DFT results

magnesium sulfate [F-43m]
functional: r2SCAN+D4
remark: doubtful: it includes the strain energy of another functional's geometry
ΔEf: -2.14 eV atom⁻¹
experimental value: MgSO4 (Cmcm): formation enthalpy = -1284.9 kJ/mol (298 K)

GePb3C3Sn [Amm2]
functional: DFT (r2SCAN)
remark: without LO-TO splitting
ω_max(Γ): 479 cm^-1

Ga3AlN4 [P-43m], under biaxial strain of +0.8% in the (001) plane
functional: DD-r2SCANH
calculated lowest direct band-gap energy E_dir: 3.987 eV
experimental value: Ga3AlN4 (alloy, P63mc): band gap = 3.95 eV (film, 106 nm, 300 K, spectroscopic ellipsometry)

SnPtS2TeSe [C2/m], uniaxial strain ε = +2.4% along [010]
functional: r2SCAN+D3(BJ)
cell volume per atom: 24.2 Å³/atom

Mg4HgSe2Te3 [Imm2]
functional: r2SCAN+rVV10
cell volume per atom: 30.5 Å³/atom

PbGe3 [I-42d]
functional: v2-sregTM
calculated E_gap: 0.00 eV

BeCd4S2Se3 [R3m]
functional: DFT (r2SCAN)
ΔEf: -0.73 eV atom⁻¹

CdNi2Ga [P4/mmm]
functional: DFT-LDA
DOS within ~0.2 eV of EF: 0.537 states/eV per atom
mean Fermi velocity ⟨vF⟩: 5.322 10⁵ m/s